hexagonal Co2Al5 (P63/mmc) was studied in DFT-LDA, where its net magnetic moment equals 0.00 μB per atom.
Within rVV10, orthorhombic Ni3V2O8 (Cmce) (remark: in its own antiferromagnetic order) is found to have a net magnetic moment of 0.00 μB per atom.
When GdRh (phase not stated) is measured, the saturation moment per atom is 3.3 μB (4.2 K). Within vdW-DF2, B2 GdRh is found to have a net magnetic moment of 3.48 μB per atom.
Within HSEsol, Bi3FeMo2O12 (C2/c) (remark: in its own antiferromagnetic order) is found to have a net magnetic moment of 0.00 μB per atom.
hexagonal PrNi5 (P6/mmm) was studied in revTPSS (remark: 4f moments left out), where its net magnetic moment equals 0.26 μB per atom.
Within DFT-LDA, V6O13 (C2/m) (remark: in its own antiferromagnetic order) is found to have a net magnetic moment of 0.00 μB per atom.
In the lab, Fe (Im-3m) shows a saturation moment per atom of 2.2 μB (bcc). bcc Fe was studied in r²SCAN+rVV10, where its net magnetic moment equals 2.64 μB per atom.
When Co2B (I4/mcm) is measured, the saturation moment per atom is 0.507 μB (Al2Cu type, bulk magnetic measurements). Within RPBE, tetragonal Co2B (I4/mcm) is found to have a net magnetic moment of 0.75 μB per atom.
Within DFT (PBE), EuBiW2O9 (Pnma) is found to have a net magnetic moment of 0.46 μB per atom.
When EuOs4Sb12 (Im-3) is measured, the saturation moment per atom is 0.353 μB (filled skutterudite, single crystal, printed per Eu). cubic EuOs4Sb12 (Im-3) was studied in HSEsol (remark: in its own antiferromagnetic order), where its net magnetic moment equals 0.00 μB per atom.
Within rVV10, monoclinic Ca4GdO(BO3)3 (Cm) is found to have a net magnetic moment of 0.39 μB per atom.
Within optB86b-vdW, cubic Cr23C6 (Fm-3m) is found to have a net magnetic moment of 0.00 μB per atom.
FeB-type LaSi (Pnma) was studied in LAK (remark: in its own antiferromagnetic order), where its net magnetic moment equals 0.00 μB per atom.
Within LAK, potassium blue bronze (K3Mo10O30) is found to have a net magnetic moment of 0.02 μB per atom.
cubic Ba2YbTaO6 (Fm-3m) was studied in DFT (PBEsol), where its net magnetic moment equals 0.10 μB per atom.
Within optB88-vdW, Heusler Ru2MnSi (Fm-3m) (remark: in its own antiferromagnetic order) is found to have a net magnetic moment of 0.00 μB per atom.